copper lead oxide Cu2PbO2 in C2/c, No. 15 by GGA-PBE → computed Eg^dir 0.834 eV [observed: band gap = 1.7 eV (powder, optical measurement)]
Na6Cl5I in Cmmm, No. 65, +1.5% biaxial strain in the (001) plane, other dimensions held by GGA-PBEsol → computed Eg^dir 4.376 eV